Computed values

Task: estimate the PET-OMAD-S (machine-learned potential) result for Cs6OBr4 [No. 167] (+0.8% isotropic strain within the (0001) plane).
Answer: E_strain 0.351 meV/atom and average in-plane stress (tensile positive) 0.166 GPa

Task: estimate the DFT-PBEsol result for niobium diantimonide [No. 12] (-3.6% isotropic strain within the (010) plane).
Answer: N(E) within ~0.2 eV of EF 0.204 states/eV per atom

In experiments on In2Ge2O7 (C2/m) at ambient pressure, the band gap is 4.43 eV.
Q: What does GW (G0W0@PBE) give for monoclinic indium germanate (at p = 10 GPa)?
A: The theoretical band gap Eg is 3.92 eV.

Q: What does DFT-PBE give for Ga2SbAs [No. 156]?
A: The calculated density is 5.193 g/cm^3, the ⟨dNN⟩ is 2.547 Å, the unit-cell parameter a is 4.222 Å, the cell length c is 6.961 Å and the mean Sb-site bond distance (CN = 4) is 2.647 Å.

Q: What does PW91 give for Sr2TiNbSe6 [No. 123]?
A: The average volume per atom is 26.3 Å^3/atom.

In the lab, unstrained Si3N4 (P63/m) shows a volume of 10.39 Å³/atom (200 K, diffraction).
Q: What does PET-MAD-S 1.6+D3(BJ) (machine-learned potential) give for willemite-II silicon nitride (uniaxial strain ε = +1.6% along [001])?
A: The average volume per atom is 9.5 Å^3/atom.

Task: estimate the PET-OMat-S (machine-learned potential) result for Fe11Ni [No. 187].
Answer: average volume per atom 10.3 Å^3/atom

Q: What does DFT (LDA) give for Ge3Si [No. 160] (under biaxial strain of -2.25% in the (0001) plane, other dimensions fixed)?
A: The wavenumber of the lowest-lying optical phonon at the Brillouin zone centre (negative if imaginary) is 68.87 1/cm.

Task: estimate the DFT-PBE result for Li2FeCoP2 [No. 115] (+0.5% isotropic strain within the (001) plane).
Answer: unit-cell parameter a 3.692 Å, cell length c 5.819 Å, calculated density 3.991 g/cm^3, ⟨dNN⟩ 2.342 Å, shortest bond length from Li to its first coordination sphere 2.594 Å and maximum first-shell bond length around lithium 2.723 Å

Task: estimate the DFT-r2SCAN result for Cr3SnO8 [No. 12] (remark: doubtful: it includes the strain energy of another functional's geometry).
Answer: E_form -2.04 eV atom⁻¹

Task: estimate the MACE-MPA-0 (machine-learned potential) result for Ni3Ag3Sb2 [No. 99].
Answer: bulk modulus B0 96 GPa

Q: What does HSE06@PBE give for KTlAl2F8 [No. 65] (-1% isotropic strain within the (001) plane)?
A: The theoretical minimum direct band gap is 7.207 eV.

Task: estimate the vdW-DF-C09 result for SnCdZn2O4 [Pm].
Answer: average electron effective mass 0.51 m0

Task: estimate the rev-vdW-DF2 result for a two-dimensional crystal of TiMoTe4.
Answer: E_form -0.24 eV atom⁻¹

Task: estimate the DFT (LDA) result for CdSn2ZnO4 [No. 99] (remark: doubtful).
Answer: hole eff. mass (directional harmonic avg.) 0.849 m0

Task: estimate the EAM (force field) result for Fe2Pt2PdNi3 [No. 25] (uniaxial strain ε = -3% along [001]).
Answer: average volume per atom 12.3 Å^3/atom

Q: What does DFT-PBEsol give for a sheet of Hf2MoTiS8?
A: The net magnetization is 0.06 Bohr magnetons per atom.

Task: estimate the PBE+D3(BJ) result for ReSSe [No. 186].
Answer: calculated density 9.191 g/cm^3, ⟨dNN⟩ 2.437 Å, unit-cell parameter a 3.137 Å, cell length c 12.60 Å and mean Re-site bond distance (CN = 6) 2.472 Å

Task: estimate the DFT-PBEsol result for Mg2WB6 [No. 191] (+1% isotropic strain within the (0001) plane).
Answer: out-of-plane strain normal to (0001) -0.248 %

Q: What does EAM (force field) give for CoNiCu2 [P4mm] (-1.2% biaxial strain in the (001) plane)?
A: The average volume per atom is 11.3 Å^3/atom.

Task: estimate the DFT (LDA) result for In2GaAlO6 [No. 8] (uniaxial strain ε = +1.5% along [010]) (remark: doubtful).
Answer: hole eff. mass (directional harmonic avg.) 2.165 m0

Q: What does DFT-PBEsol give for polar orthorhombic zirconia?
A: The energy difference ΔE with respect to the P21/c phase is 17.37 meV/atom.

Task: estimate the rigid-ion Morse (force field) result for CoNiTi2O6 [No. 146].
Answer: shear modulus (VRH average) 77.59 GPa, E_VRH 201.4 GPa, elastic modulus C11 326.8 GPa, elastic modulus C12 129.3 GPa, elastic modulus C13 81.07 GPa and elastic modulus C33 272.2 GPa

Task: estimate the PBE+SOC result for a sheet of SnSSe (+6% biaxial strain in its plane) (remark: doubtful).
Answer: ionization energy 6.46 eV

Q: What does revPBE give for a two-dimensional crystal of SnGeS4?
A: The electron affinity (EA) is 5.42 eV.

Task: estimate the DFT-PBEsol result for RuIrGeSi [No. 31].
Answer: average volume per atom 14.0 Å^3/atom

Task: estimate the DFT-r2SCAN result for HfPtGe2 [No. 31] (under biaxial strain of +2% in the (001) plane, other dimensions fixed).
Answer: ⟨dNN⟩ 2.640 Å, shortest bond length from Ge to its first coordination sphere 2.600 Å and maximum first-shell bond length around germanium 2.897 Å

Q: What does DFT-PBEsol give for TaNbP4 [No. 8] (uniaxial strain ε = +1.2% along [100])?
A: The unit-cell parameter a is 8.931 Å, the b-axis lattice constant is 3.242 Å, the cell length c is 7.478 Å, the calculated density is 7.005 g/cm^3, the ⟨dNN⟩ is 2.457 Å and the shortest bond length from Nb to its first coordination sphere is 2.556 Å.

Experimentally, unstrained Li3TaO4 (C2/c) has a volume of 9.39 Å³/atom (diffraction).
Task: estimate the DFT-PBEsol result for lithium orthotantalate [No. 31] (uniaxial strain ε = +0.5% along [001]).
Answer: average volume per atom 11.2 Å^3/atom

Task: estimate the DFT-PBEsol result for Rb2PbO2 [No. 19].
Answer: E_form -1.24 eV atom⁻¹

Task: estimate the SevenNet-l3i5 (machine-learned potential) result for SnGeSeTe [No. 99].
Answer: bulk modulus B0 27 GPa

Q: What does GW (G0W0@PBE) give for rock-salt sodium hydride?
A: The theoretical band gap Eg is 6.10 eV.